Simulation summary

* IrPd (space group Pmmn), 2 + 2 superlattice: GGA-PBEsol atomic volume 14.3 Å^3/atom
* IrNiPtCu3 (space group P3m1), 1 + 1 superlattice: AM05 D(E) averaged from about 0.4 eV below to about 0.4 eV above E_F 0.840 states/eV per atom, spin polarization near E_F -17.93 %, maximum local spin moment 0.638 μB
* MgCdSi2As4 (space group I-4): HSE06@PBE computed bandgap 1.83 eV
* ZrS2, free-standing 2D crystal, bilayer, 180° twist, S on top of Zr: r²SCAN+rVV10 electron affinity χ 5.38 eV
* Co2AuZn (space group C2/m): PET-OMat-S (machine-learned potential) atomic volume 13.5 Å^3/atom
* TaCo3 (space group I4/mmm): MACE-MPA-0 (machine-learned potential) atomic volume 12.3 Å^3/atom; vs lab value: TaCo3 (Pm-3m): volume = 12.36 Å³/atom (diffraction)
* ScSbTe3, sheet, two layers, parallel, Te over Sb: r²SCAN+D3(BJ) bilayer binding energy 0.296 J/m2
* body-centered tetragonal In: GGA-PBE atomic volume 27.5 Å^3/atom; vs lab value: volume = 25.49 Å³/atom (diffraction)
* GaSe, free-standing 2D crystal, two monolayers stacked with a 180° twist, selenium above selenium: PBE+D3(BJ) IP 5.57 eV
* MoSTe, free-standing 2D crystal, bilayer, 180° twist, S on top of Te: r2SCAN meta-GGA (remark: doubtful: the gap is so narrow that the bands may be crossed or inverted) computed minimum direct energy gap 0.399 eV
* Mg2SnGeO6 (space group Cm), periodic 1/1 multilayer: SevenNet-l3i5 (machine-learned potential) G_Hill 46.52 GPa, Hill Young's modulus E_H 121.8 GPa, maximum phonon frequency at Γ (simulation cell) 760.2 1/cm
* SnPbSSe (space group P3m1), 3 + 3 superlattice: vdW-DF-cx (remark: doubtful: it includes the strain energy of another functional's geometry) ΔH_f -0.55 eV atom⁻¹
* WS2, free-standing 2D crystal, bilayer, parallel stacking, S over W: RPBE computed minimum direct energy gap 1.859 eV
* Sb2TaNbC4 (space group P3m1), periodic 1/1 multilayer: PBE+D3(BJ) ΔH_f 0.70 eV atom⁻¹
* HfZrV2Re2 (space group Imm2), 1 + 1 superlattice: PET-OMAD-S (machine-learned potential) Debye temperature derived from elastic moduli 250.8 K
* rock salt CdTe: PW91 (remark: doubtful) D(E) averaged from about 0.4 eV below to about 0.4 eV above E_F 0.357 states/eV per atom
* PbBi2Te4, free-standing 2D crystal, bilayer, 0° twist, Te over deeper-lying Te: r²SCAN+rVV10 IP 5.19 eV
* Cd2SeSO8 (space group C2/m), periodic 2/2 multilayer: MACE-MPA-0 (machine-learned potential) B_0 51 GPa
* Ta2NbN3 (space group P-62m): GGA-PBEsol atomic volume 10.6 Å^3/atom
* Pb2Sn2TeSSe2 (space group P4/mmm), periodic 1/1 multilayer: r²SCAN+rVV10 (remark: doubtful: it includes the strain energy of another functional's geometry) ΔH_f -0.50 eV atom⁻¹
* HfSe2, free-standing 2D crystal, bilayer, 180° twist, Se on top of Hf: DFT-LDA IP 6.39 eV
* MoSSe, free-standing 2D crystal, bilayer, 180° twist, S on top of Mo: HSEsol (remark: doubtful) IP 4.94 eV
* NaLiNb2O6 (space group R3), periodic 2/2 multilayer: HSE06@PBE computed bandgap 5.12 eV
* Ga2SbAs (space group P-4m2), periodic 3/3 multilayer: PET-OMAD-S (machine-learned potential) G_Hill 30.55 GPa, Hill Young's modulus E_H 77.37 GPa, Voigt-Reuss-Hill Poisson ratio ν_VRH 0.266, estimated Vickers hardness (empirical correlation) 4.613 GPa, polycrystalline longitudinal sound velocity 4.188 km s⁻¹, polycrystalline shear wave velocity 2.363 km s⁻¹